Calculated properties

r²SCAN gives TiTaN2 (space group P-6, No. 174) an electronic DOS in a window of about ±0.4 eV centered on the Fermi energy of 0.337 states/eV per atom.

PBE predicts that layered perovskite SRO214 (under uniaxial strain of -1% in the [100] direction) has an atomic volume of 13.9 Å³/atom. In the lab, unstrained Sr2RuO4 (I4/mmm) shows a volume of 13.63 Å³/atom (295 K, diffraction).

GLLB-SC gives Si3GeO8 (space group Pmmm, No. 47) (under uniaxial strain of +1.5% in the [100] direction) a hole eff. mass (directional harmonic avg.) of 1.566 m0.

r²SCAN gives WTiN (space group Cm, No. 8) (-0.75% isotropic strain within the (001) plane) a longest Ti–X distance (X = first-shell neighbor) of 2.086 Å and a relative change in the (001) interplanar spacing of 0.669 %.

PBE predicts that Ni4Nb3Be7 (space group Cmcm, No. 63) has a lattice parameter a of 2.967 Å, a lattice constant b of 20.47 Å and a cell length c of 10.06 Å.

PBEsol gives Ga6N5P (space group Cm) (+4.5% biaxial strain in the (001) plane, other dimensions held) a strain energy of 53.12 meV atom⁻¹ and a mean in-plane stress σ∥ (positive = tensile) of 13.67 GPa.

CHGNet 0.3.0 (machine-learned potential) predicts that CdMg (space group P3m1, No. 156) (+4.5% isotropic strain within the (0001) plane) has an atomic volume of 23.3 Å³/atom. When unstrained CdMg (Pmma) is measured, the volume is 21.31 Å³/atom (diffraction).

PW91 predicts that B2AsSb (space group P3m1, No. 156) has a frequency of the lowest Γ-point optical mode (negative values denote imaginary frequencies) of 107.1 1/cm.

SevenNet-0 (machine-learned potential) predicts that ZrAl2SrO6 (space group R32, No. 155) has an atomic volume of 10.5 Å³/atom.

r²SCAN gives AlNbTiC (space group P-3m1, No. 164) (under uniaxial strain of +3.6% in the [0001] direction) a lattice parameter a of 3.058 Å, a cell length c of 14.36 Å, a ρ of 5.133 g/cm3, a nearest-neighbor distance averaged over all atoms of 2.346 Å, a shortest Ti–X distance (X in the first shell) of 2.116 Å and a longest Ti–X distance (X = first-shell neighbor) of 2.116 Å.

RPBE predicts that ReFeS4 (space group P2/m, No. 10) has an electronic DOS in a window of about ±0.2 eV centered on the Fermi energy of 0.303 states/eV per atom.

CHGNet 0.3.0 (machine-learned potential) predicts that HfZrSi2 (space group P21/m) (+1% biaxial strain in the (001) plane) has a strain energy of 1.367 meV atom⁻¹ and a mean in-plane stress σ∥ (positive = tensile) of 1.167 GPa.

RPBE predicts that B2 GaRu has an atomic volume of 14.2 Å³/atom. As measured, it has a volume of 13.64 Å³/atom (diffraction).

PBE gives 2H-gallium(III) antimonide (under uniaxial strain of -1% in the [0001] direction) (remark: without LO-TO splitting) a highest-frequency Γ mode without LO–TO splitting of 214 1/cm. In the lab, GaSb (F-43m) shows a highest zone-centre phonon of 226 cm⁻¹ (by Raman scattering, on a bulk sample).

PBE predicts that cubic SrSnO3 (space group Pm-3m) has an atomic volume of 14.1 Å³/atom. Measurements on SrSnO3 (Pnma) find a volume of 13.07 Å³/atom (diffraction).

PBEsol predicts that a free-standing 2D crystal of WTaS4 (uniaxial strain εyy = +0.75%, y in-plane and ⊥ shortest lattice vector) (remark: without LO-TO splitting) has a highest-frequency Γ mode without LO–TO splitting of 396 1/cm.

LDA gives Cd4SnSeTe4 (space group R3m, No. 160) an atomic volume of 26.3 Å³/atom.

MACE-MPA-0 (machine-learned potential) predicts that ZrGeN2 (space group P4/mmm, No. 123) has a G_VRH of 48.85 GPa, a Hill-averaged Young's modulus of 132.3 GPa, a stiffness matrix element C11 of 302.8 GPa, a stiffness matrix element C12 of 95.86 GPa, a stiffness matrix element C13 of 86.15 GPa and a stiffness matrix element C33 of 232.6 GPa.

PBEsol gives manganese monoarsenide (space group P63/mmc, No. 194) (same cell size and shape as MnSb) an electronic DOS in a window of about ±0.2 eV centered on the Fermi energy of 0.515 states/eV per atom, an average Fermi velocity of 5.085 10⁵ m/s, a spin polarization near the Fermi level of 20.63 % and a maximum spin magnetic moment on a single atom of 3.334 μB. Measurements on unstrained MnAs (NiAs type, P63/mmc) find an ordered moment of 3.5 μB (powder, for Mn, 130 K, magnetic form factor extrapolated to zero scattering vector, neutron diffraction).

PET-MAD-S 1.6 (machine-learned potential) predicts that Sn2SSe (space group Cm, No. 8) (remark: doubtful: it relaxed to a cell whose proportions differ from the given one's by over 8%) has a ΔEf of -0.48 eV per atom.

PBEsol gives Ti2BaSrO6 (space group P4/mmm, No. 123) (biaxially strained by +2% in the (001) plane, cell otherwise fixed) a calculated Eg (direct) of 1.957 eV. Experimentally, Ti2BaSrO6 (alloy, Pm-3m) has a smallest direct gap of 3.96 eV (film, optical transmittance).

LDA predicts that SnTiS4 (space group P-3m1, No. 164) (biaxially strained by +2.4% in the (0001) plane, cell otherwise fixed) (remark: without LO-TO splitting) has a highest-frequency Γ mode without LO–TO splitting of 360 1/cm.

HSE06 predicts that lead zirconate titanate 50/50 (space group Amm2, No. 38) (remark: doubtful: the step to a band edge, which was taken from another method's bands, may not hold here) has a calculated Eg (direct) of 3.657 eV.

LDA predicts that CoAuLa2Sb4 (space group P-4m2, No. 115) (-1.5% isotropic strain within the (001) plane) has a magnetization M of 0.22 μB per atom.

PBEsol predicts that Hf2Ti2CrN5 (space group Imm2) has a ρ of 9.458 g/cm3, a nearest-neighbor distance averaged over all atoms of 2.124 Å, a lattice parameter a of 3.064 Å, a lattice constant b of 4.344 Å, a cell length c of 15.16 Å and a Cr-site bond length averaged over the 6 nearest neighbours of 2.127 Å.

rev-vdW-DF2 gives a sheet of MoSTe (remark: doubtful) an electron affinity χ of 4.99 eV.

PBEsol gives Ag2AuCo (space group Pmm2, No. 25) (magnetic moments reversed on every other (100) plane) an electronic DOS in a window of about ±0.4 eV centered on the Fermi energy of 1.027 states/eV per atom, a maximum spin magnetic moment on a single atom of 1.688 μB and a total energy with respect to the ferromagnetically initialised solution of 97.63 meV per Co atom.

PBEsol gives Al2NiCo (space group P4mm, No. 99) an electronic DOS in a window of about ±0.2 eV centered on the Fermi energy of 0.695 states/eV per atom, an average Fermi velocity of 3.262 10⁵ m/s, a spin polarization near the Fermi level of -7.07 % and a maximum spin magnetic moment on a single atom of 0.656 μB.

PBEsol predicts that Bi2Sr2O4BrCl (space group Amm2, No. 38) (-0.75% isotropic strain within the (001) plane) (remark: doubtful) has an electron effective mass m* of 0.62 m0.

LDA gives AlScIn2N4 (space group Pm, No. 6) (same cell size and shape as In2GaAlN4) an electron effective mass m* of 0.21 m0.

PBEsol predicts that Y4PTe3 (space group Pm-3m) has a compression modulus of 75 GPa.

r²SCAN gives scandium orthoniobate (space group P-4m2, No. 115) (remark: doubtful) an electron effective mass m* of 0.68 m0.